DFT results

SiCO4 in No. 1; MACE-MPA-0 (machine-learned potential); V/N 12 A^3/atom
Ge2SnSi3N8 in Pm; SevenNet-l3i5+D3(BJ) (machine-learned potential); V/N 12 A^3/atom
chalcopyrite CdGeAs2; SevenNet-0 (machine-learned potential); V/N 26 A^3/atom
CdZnO2 in Pmmm; MACE-MPA-0 (machine-learned potential); V/N 12 A^3/atom
RuCoPtNi in No. 99; MACE-MPA-0 (machine-learned potential); V/N 13 A^3/atom
thiogallate-type CdAl2Se4; r2SCAN; V/N 26 A^3/atom [experiment: volume = 25.20 Å³/atom (diffraction)]
ordered TiGe0.5Si1.5 in No. 5; r2SCAN; V/N 14 A^3/atom
ordered Zn0.5Cd0.5 in No. 12; MACE-MPA-0 (machine-learned potential); V/N 20 A^3/atom
Al5Ga7C3 in No. 1; SevenNet-l3i5 (machine-learned potential); V/N 19 A^3/atom
HfSn in No. 198; PBEsol; V/N 22 A^3/atom [experiment: volume = 21.88 Å³/atom (diffraction)]
PbSe in No. 139; LDA; V/N 27 A^3/atom [experiment: PbSe (Fm-3m): volume = 28.71 Å³/atom (diffraction)]
CaWO4 in I41/amd; SevenNet-0 (machine-learned potential); V/N 16 A^3/atom [experiment: CaWO4 (I41/a): volume = 13.03 Å³/atom (diffraction)]
ZrWO5 in No. 6; MACE-MPA-0 (machine-learned potential); V/N 15 A^3/atom
ordered BiSbS1.5Te1.5 in No. 8; PBE+D3(BJ); V/N 29 A^3/atom
W2MoSiGe5 in No. 5; PET-MAD-S 1.6+D3(BJ) (machine-learned potential); V/N 14 A^3/atom
Ti2VC2N in No. 107; PET-MAD-S 1.6 (machine-learned potential); V/N 10 A^3/atom
NaO3Br in No. 198; PBE+D4; V/N 16 A^3/atom [experiment: volume = 15.09 Å³/atom (diffraction)]
ordered ZnTe0.5Se0.5 in No. 115; PBE; V/N 26 A^3/atom
Bi3SbS3Te3 in Cm; PBE+D3(BJ); V/N 29 A^3/atom
ordered PtS0.5TeSe0.5 in No. 156; LDA; V/N 21 A^3/atom
Al2NP in No. 166; PET-OMat-S (machine-learned potential); V/N 12 A^3/atom
LiBaPdH3 in No. 194; MACE-MPA-0 (machine-learned potential); V/N 15 A^3/atom
CoAl4 in No. 166; MEAM (force field); V/N 15 A^3/atom
1T-SnSe2 in No. 164; PET-OMat-S+D3(BJ) (machine-learned potential); V/N 26 A^3/atom [experiment: volume = 25.64 Å³/atom (diffraction)]